DFT results

TlCdCrBr<sub>6</sub> (No. 149) / DFT-HSE06 / largest spin moment on one atom: 3.029 μB
Na<sub>2</sub>AuCoO<sub>4</sub> (No. 6), at a pressure of 2 GPa / vdW-DF-C09 / largest spin moment on one atom: 1.495 μB
InCdTiCl<sub>6</sub> (No. 149) / PBEsol+U+SOC / largest spin moment on one atom: 0.831 μB / largest orbital moment on one atom, in size: 0.031 μB
VPt<sub>3</sub>Se<sub>6</sub>Te<sub>2</sub> (No. 156), ε_[11-20] = +1%, uniaxial / HSE06+D3(BJ) / largest spin moment on one atom: 1.929 μB
Ir<sub>7</sub>Ni (No. 225) / WC (remark: doubtful: the smearing may have much effect on the result) / largest spin moment on one atom: 0.737 μB
KNdSe2 (R-3m) / MS1 (remark: not the ground state) / largest spin moment on one atom: 2.657 μB
Ba<sub>3</sub>SrRh<sub>2</sub>O<sub>9</sub> (No. 164), at a pressure of 3 GPa / DFT-HSE06 / largest spin moment on one atom: 1.194 μB
UAuSb<sub>2</sub> (No. 129), biaxial ε<sub>∥</sub> = +2%, (001) plane / DFT-HSE06 (remark: doubtful: the result may have an error that comes from the set-up or the analysis) / largest spin moment on one atom: 2.272 μB
Na<sub>3</sub>V<sub>2</sub>MnO<sub>6</sub> (No. 2) / DFT-r2SCAN / largest spin moment on one atom: 3.840 μB
CmO<sub>2</sub> (No. 225) / DFT-PBEsol / largest spin moment on one atom: 6.041 μB
SrLa2RuO6 (R-3) / DFT-HSE06 / largest spin moment on one atom: 1.636 μB
KNiGaF<sub>6</sub> (No. 149) / DFT-HSE06 / largest spin moment on one atom: 1.790 μB / median energy of the optical transitions: 18.77 eV
CsKUBr<sub>6</sub> (No. 216), biaxial ε<sub>∥</sub> = +1.5%, (111) plane / PBEsol+SOC / largest spin moment on one atom: 1.646 μB / largest orbital moment on one atom, in size: 3.026 μB
KUF<sub>6</sub> (No. 148) / PBEsol+SOC / largest spin moment on one atom: 0.840 μB / largest orbital moment on one atom, in size: 0.967 μB
nickel tungstate (No. 13), +−+− spin arrangement / HSEsol / largest spin moment on one atom: 1.688 μB / energy relative to the parallel start: -1.706 meV per Ni atom; vs expt.: NiWO4 (P2/c): ordered moment 2.25 μB (for Ni, by neutron diffraction, on a single crystal)
PuPd<sub>2</sub>Si<sub>2</sub> (No. 139), biaxial ε<sub>∥</sub> = +0.8%, (110) plane / DFT-PBEsol (remark: doubtful: the result may have an error that comes from the set-up or the analysis) / largest spin moment on one atom: 4.840 μB
KRuO<sub>3</sub> (No. 14), biaxial ε<sub>∥</sub> = +0.5%, (001) plane / DFT-r2SCAN / largest spin moment on one atom: 0.492 μB / energy relative to the unstrained cell: 0.162 meV/atom / mean in-plane stress, positive in tension: 0.289 GPa
AgTlMnTe<sub>2</sub> (No. 22), at a pressure of 2 GPa / DFT-PBEsol / largest spin moment on one atom: 3.841 μB
GdLu<sub>5</sub>N<sub>6</sub> (No. 12) / DFT-r2SCAN / largest spin moment on one atom: 6.937 μB
Mn<sub>2</sub>CoPb<sub>3</sub> (No. 65) / DFT-PBEsol (remark: doubtful) / largest spin moment on one atom: 2.716 μB
NiTaF<sub>6</sub> (No. 139) / DFT-r2SCAN (remark: doubtful: the run may have ended in a false, metastable or unconverged electronic or spin state) / largest spin moment on one atom: 1.280 μB
CaFe<sub>3</sub>O<sub>4</sub> (No. 221), 120-degree spin ordering / HSEsol / largest spin moment on one atom: 3.515 μB
NpOSe (P4/nmm), +1.6% uniaxial strain along [100] / DFT-PBEsol / largest spin moment on one atom: 3.188 μB / energy relative to the unstrained cell: 1.922 meV/atom / uniaxial stress, positive in tension: 2.494 GPa
Fe<sub>2</sub>TlTe<sub>3</sub> (No. 63), +−+− spin arrangement / HSEsol / largest spin moment on one atom: 3.073 μB
CsLiFeS<sub>2</sub> (No. 67), parallel spin alignment / DFT-PBEsol / largest spin moment on one atom: 3.200 μB
MnGeSb2O8 (Cmmm) / DFT-HSE06 (remark: not the ground state) / largest spin moment on one atom: 4.381 μB
VW<sub>3</sub>S<sub>2</sub>Se<sub>6</sub> (No. 187) / r2SCAN+D3(BJ) / largest spin moment on one atom: 1.059 μB
CrGaF<sub>6</sub> (No. 143) / vdW-DF2 / largest spin moment on one atom: 2.768 μB
A-type gadolinium oxide / PBE0 / largest spin moment on one atom: 6.844 μB
SbNiO<sub>3</sub> (No. 62) / DFT-HSE06 (remark: not the ground state) / largest spin moment on one atom: 1.711 μB
Na<sub>2</sub>Mn<sub>3</sub>Cl<sub>8</sub> (No. 166), parallel spin alignment / AM05 / largest spin moment on one atom: 4.515 μB
RhCoPtAl (Pmmm), spins 120° spiral / DFT-HSE06 / largest spin moment on one atom: 2.338 μB